First-principles data

vdW-DF-cx predicts that a (100)-oriented PdNi surface (space group Pmmn, No. 59) (5.4 Å film) (remark: doubtful: it includes the strain energy of another functional's geometry) has a surface energy per unit area of 2.47 J m⁻².
SCC-DFTB (tight binding) predicts that Ag (space group Fm-3m) has a mean atomic volume of 19.3 Å^3/atom. In experiments on it, the volume is 16.87 Å³/atom (diffraction).
r2SCAN gives YScAl4N6 (space group Pm, No. 6) a formation energy from the elements of -1.47 eV atom⁻¹.
vdW-DF-C09 gives a thin film exposing the (110) face of CoSi2 (about 9 Å thick, with V for the outermost Si) a theoretical band gap of 0.00 eV.
LAK predicts that a neutral vacant zirconium site (Va_Zr) in ZrTi2N3 (space group P-3m1, No. 164) (24-atom cell) has a N(E) within ~0.4 eV of E_F of 0.342 states/eV per atom.
PBE+U gives titanium incorporated on the vanadium sublattice (Ti_V) in sulvanite (Cu3VS4) (1 in 4) a theoretical largest energy gap near the Fermi level of 1.583 eV and a theoretical energy gap between occupied and unoccupied states of 0.000 eV. Measurements on undoped Cu3VS4 (P-43m) find a band gap of 1.55 eV (powder, optical spectroscopy).
r2SCAN+D4 gives Sb2S3 (space group R-3m, No. 166) a hole conductivity effective mass (directional harmonic mean) of 0.765 m_0.
PBEsol gives SnGeO4 (space group I4_1md, No. 109) (remark: doubtful) an average high-frequency dielectric constant of 4.620 and an orientationally averaged refractive index in the long-wavelength limit of 2.149.
PBE gives Ag2TaSbO6 (space group R-3, No. 148) (remark: doubtful) a c lattice constant of 13.84 Å.
PBE gives a two-dimensional (2D) nanosheet of In2TaNbP4Br4 an alloy formation energy referenced to the corresponding InNbP2Br2 and InTaP2Br2 sheets of -0.785 meV per atom.
HSE06 gives a neutral zinc interstitial (Zn_i) in Zn6STe5 (space group P-4m2, No. 115) (24-atom cell) (remark: doubtful) a total magnetization of the cell of 0.208 Bohr magnetons and a maximum local spin moment of 0.018 Bohr magnetons.
WC gives face-centered cubic Pd a N(E) within ~0.2 eV of E_F of 2.109 states/eV per atom and a mean Fermi speed of 2.990 10⁵ m/s.
PBE gives the (11-20) surface of FeNi (space group R-3m) (6.3 Å film) a N(E) within ~0.2 eV of E_F of 1.077 states/eV per atom, an electron spin polarization in an energy window around E_F of -66.76 % and a maximum local spin moment of 2.956 Bohr magnetons.
PBEsol gives Cd3HgSTe3 (space group R3m, No. 160) (remark: doubtful: the gap is so narrow that the bands may be inverted) a hole conductivity effective mass (directional harmonic mean) of 0.076 m_0.
PBEsol predicts that Co2NiCu (space group C2/m, No. 12) has a mean atomic volume of 10.6 Å^3/atom.
PET-MAD-S 1.6 (machine-learned potential) predicts that In4AlAs5 (space group R3m, No. 160) has a mean atomic volume of 27.3 Å^3/atom.